## Co(10-11) slab [P6/mmm, no. 191], 9.8-Å-thick slab
DFT-LDA results
work function: 5.25 eV
experiment: Co (P63/mmc): work function 5 eV (approximate mid-value of reported values)

## LaScAl2O6 [Imm2, no. 44]
SevenNet-l3i5 (machine-learned potential) results
formation energy: -3.21 eV per atom

## ReB2-type WB2(10-10) slab, 5.0-Å-thick slab
DFT (PBEsol) results
density of states within about 0.2 eV of the Fermi level: 0.471 states/eV per atom

## Pt3Cu2Al10 [I4/mmm, no. 139], neutral vacancy on the Al sublattice (VAl) (next to 6 Al, 2 Cu and 2 Pt), 30 atoms per supercell, pure elements as reference
DFT (PBEsol) results
formation energy: 2.37 eV

## MgCd5Se2Te4 [P3m1, no. 156], neutral vacancy on the Se sublattice (VSe) (site 2 of 2), 36 atoms per supercell, pure elements as reference
PET-OMat-S (machine-learned potential) results
formation energy: 2.72 eV

## MgSc2Se4 [P-42m, no. 111]
SevenNet-0 (machine-learned potential) results
elastic constant C44: 14.20 GPa
Poisson's ratio (Hill average): 0.356
longitudinal speed of sound in a polycrystal: 3.605 km/s
transverse speed of sound in a polycrystal: 1.705 km/s
elastic Debye temperature: 184.2 K

## MgZn2O3 [Pm, no. 6], neutral vacancy on the O sublattice (VO) (site 2 of 6), 24 atoms/cell
r2SCAN meta-GGA results
mean outward shift of the defect site's first shell of neighbours: -0.136 Å
largest shift of a host atom: 0.265 Å

## HgSnS(0 1 0) slab [P2_1/m, no. 11], 6.0-Å-thick slab
r2SCAN meta-GGA results
remark: doubtful
electron affinity: 3.99 eV

## WCr3Al2C2 [P3m1]
r2SCAN meta-GGA results
elastic constant C33: 383.2 GPa
elastic constant C44: 147.4 GPa
Poisson's ratio (Hill average): 0.222
longitudinal speed of sound in a polycrystal: 7.313 km/s
transverse speed of sound in a polycrystal: 4.373 km/s
elastic Debye temperature: 637.8 K

## SrAg2SbAs(1 0 0) slab [P4/nmm, no. 129], 11.5-Å-thick slab
r²SCAN+SOC results
work function: 4.24 eV

## PtZn3(1 0 0) slab [Pmmn, no. 59], 8.7-Å-thick slab
r²SCAN+SOC results
density of states within about 0.2 eV of the Fermi level: 0.323 states/eV per atom

## ordered In0.75Ga0.25Se0.75S0.25 [Pmc2_1, no. 26]
r²SCAN+D3(BJ) results
formation energy: -0.68 eV per atom

## Hf2VZn(1 1 0) slab [P4/mmm, no. 123], 6.9-Å-thick slab
HSE06 hybrid DFT results
density of states within about 0.2 eV of the Fermi level: 0.546 states/eV per atom
spin polarisation near the Fermi level: -22.76 %
largest spin moment on one atom: 2.566 μB

## K2Sn2S5 [C2/c, no. 15], neutral vacancy on the S sublattice (VS) (site 3 of 3), 36 atoms/cell
HSE06 hybrid DFT results
mean outward shift of the defect site's first shell of neighbours: 0.078 Å
largest shift of a host atom: 0.665 Å

## GaAlNP [P3m1, no. 156], neutral P-on-N antisite (PN), 36 atoms per supercell, pure elements as reference
DFT-LDA results
remark: doubtful: it includes the strain energy of another functional's geometry
formation energy: 0.51 eV

## Sc2ZrO [Cmmm, no. 65], neutral Xe interstitial defect (Xe_i), 36 atoms per supercell, pure elements as reference
SCAN+rVV10 results
remark: doubtful: it includes the strain energy of another functional's geometry
formation energy: 7.30 eV

## TiIrCoSi [F-43m, no. 216]
HSE06 hybrid DFT results
remark: not the ground state
magnetic moment: 0.50 μB per atom

## Al2SiO5 [Cmcm, no. 63]
HSE06 hybrid DFT results
calculated band gap: 7.66 eV
experiment: Al2SiO5 (Pnma): band gap 9.1 eV (single crystal, XPS valence edge plus core-level electron energy loss onset)

## NaCd4P3(11-20) slab [R-3m, no. 166], 8.6-Å-thick slab
DFT (PBEsol) results
electron affinity: 4.32 eV

## Hf4InSn [P4/mcc, no. 124], Ta-on-Hf substitution (TaHf), 1 of 16 replaced
r2SCAN meta-GGA results
density of states within about 0.4 eV of the Fermi level: 0.585 states/eV per atom

## MnFe7 [I4/mmm]
MACE-MPA-0 (machine-learned potential) results
elastic constant C44: 122.4 GPa
Poisson's ratio (Hill average): 0.265
longitudinal speed of sound in a polycrystal: 5.815 km/s
transverse speed of sound in a polycrystal: 3.290 km/s
elastic Debye temperature: 480.3 K

## Y3Ru2Ni [P4/mmm, no. 123], neutral vacancy on the Y sublattice (VY) (14-fold site), 24 atoms per supercell, pure elements as reference
DFT (PBEsol) results
remark: doubtful: a label or description may not fit the structure that was computed
formation energy: 5.27 eV

## Li2MgMnF6 [R3, no. 146], Pb-on-Li substitution (PbLi) (site 1 of 2), 1 of 8 replaced
r²SCAN+rVV10 results
substitution energy: 5.80 eV

## V4W5(0 1 0) slab [C2/m, no. 12], 4.3-Å-thick slab
r²SCAN+SOC results
density of states within about 0.2 eV of the Fermi level: 1.347 states/eV per atom

## K4Ag2SbBi [Amm2, no. 38]
DFT (PBEsol) results
hole mass (harmonic mean over directions): 1.331 m_e
shear modulus (Hill average): 9.35 GPa
Young's modulus (Hill average): 23.98 GPa
highest zone-centre vibration of the computed cell: 186.1 cm⁻¹
Poisson's ratio (Hill average): 0.283
longitudinal speed of sound in a polycrystal: 2.678 km/s

## CdHgS2 [P3m1], (11-20) surface, 4.1 Å film
DFT (PBEsol) results
mean distance to the nearest neighbour: 2.432 Å
distance between the film's outermost nuclei: 2.474 Å
shortest distance between two atoms: 2.423 Å

## D022 VAl3 [I4/mmm], Zr substituting for Al (site 2 of 2), 16.7% Zr
SCAN+rVV10 results
density of states within about 0.4 eV of the Fermi level: 0.527 states/eV per atom

## ordered Hf0.5ZrTi0.5N [Amm2, no. 38]
r2SCAN meta-GGA results
calculated band gap: 0.00 eV

## Be3N2(10-10) slab [P6_3/mmc, no. 194], 9.8-Å-thick slab
BLYP results
remark: doubtful: it includes the strain energy of another functional's geometry
surface energy: 1.35 J/m²

## CaGeO3 [C2/c]
DFT-LDA results
remark: doubtful: it includes the strain energy of another functional's geometry
formation energy: -2.65 eV per atom
experiment: CaGeO3 (P-1): formation enthalpy -1280 kJ/mol (298 K, thermochemical tables)

## HfSeHBr, sheet
HSE06 hybrid DFT results
remark: doubtful
ionization energy: 6.66 eV

## Y6BiSe5(0 1 0) slab [C2/m, no. 12], 18.4-Å-thick slab
r²SCAN+SOC results
work function: 2.71 eV